Heusler TiNi2In was studied in DFT (r2SCAN), where its density equals 8.332 g/cm³, its mean distance to the nearest neighbour equals 2.627 Å, its lattice constant a equals 6.067 Å and its mean distance from the In site to its 8 nearest neighbours equals 2.627 Å. In experiments on it, a = 6.098 Å (X-ray diffraction).
sodalite-type Sr4Al6O12Te was studied in DFT (r2SCAN), where its computed band gap equals 3.34 eV.
Within DFT (r2SCAN), ordered Ta0.5Nb0.5Pt [No. 12] ((001) in-plane biaxial strain of +0.8%) is found to have a volume of 16.4 Å³/atom.
BaAgPSe3 [P21/m] was studied in DFT (r2SCAN), where its density equals 5.605 g/cm³, its mean distance to the nearest neighbour equals 2.638 Å, its lattice constant a equals 7.869 Å, its lattice constant b equals 4.139 Å, its lattice constant c equals 9.947 Å and its β of the conventional cell equals 110.2 °.
Within r2SCAN+SOC, YCu2GeAs [No. 107] (keeping the YRu2GeAs lattice) is found to have a computed band gap of 0.00 eV.
Within optB88-vdW, Ta3Ir6Cu2Au [No. 71] (remark: doubtful: it includes the strain energy of another functional's geometry) is found to have a formation energy of -0.42 eV/atom.
TiTa2W3N6 [No. 156] was studied in PET-OMat-S (machine-learned potential), where its shear modulus (Hill average) equals 169.3 GPa, its Young's modulus (Hill average) equals 432.8 GPa, its elastic constant C11 equals 584.4 GPa, its elastic constant C12 equals 177.8 GPa, its elastic constant C13 equals 199.3 GPa and its elastic constant C33 equals 608.9 GPa.
Within DFT-PBEsol, RbKBi2F8 [No. 12] is found to have a bulk modulus of 47 GPa.
Within DFT (r2SCAN), Y4S3O4 [No. 38] is found to have a static dielectric constant of 16.8.
Within DFT-PBEsol, Hg4ZnSe2Te3 [No. 160] ((11-20) in-plane biaxial strain of -1%) is found to have an energy relative to the unstrained cell of 1.220 meV/atom and a mean in-plane stress, positive in tension of -0.669 GPa.
ScAlN2 [P4/nmm] (at 4.5 GPa) was studied in DFT (r2SCAN), where its volume equals 9.8 Å³/atom.
Within hybrid DFT (HSE06), Cd3ZnS3Te [No. 6] ((010) in-plane biaxial strain of +0.5%) is found to have a computed smallest direct gap of 1.629 eV, an energy relative to the unstrained cell of 0.358 meV/atom and a mean in-plane stress, positive in tension of 0.438 GPa.
Within DFT-PBEsol, Be2Cd2HgS5 [No. 160] is found to have a density of 4.933 g/cm³, a mean distance to the nearest neighbour of 2.281 Å, a lattice constant a of 3.806 Å, a lattice constant c of 48.59 Å and a mean distance from the S site to its first shell of neighbours of 2.361 Å.
Cd2Mg3ZnSe6 [No. 1] was studied in hybrid DFT (HSE06), where its bulk modulus equals 51 GPa.
YScZnNi [No. 216] was studied in DFT-PBEsol, where its bulk modulus equals 88 GPa.
Within DFT (r2SCAN), MnCoPtNi [No. 47] ((001) in-plane biaxial strain of -1.5%) is found to have a lattice constant a of 3.715 Å, a lattice constant b of 3.686 Å, a lattice constant c of 3.709 Å, a density of 12.02 g/cm³, a mean distance to the nearest neighbour of 2.615 Å and a shortest distance from Co to its first shell of neighbours of 2.615 Å.